DFT results

compound & space group & case & theory & computed bandgap [eV] & measured \\
\hline
O$_{8}$SiSn$_{3}$ & #47 & -2% (010) biaxial strain & GGA-PBE & 1.22 & - \\
InTe & #194 & -3.6% (0001) biaxial strain & PBE+D3 & 0.61 & InTe (P63/mmc): band gap = 1.8 eV (film, 2 layers, scanning tunnelling spectroscopy) \\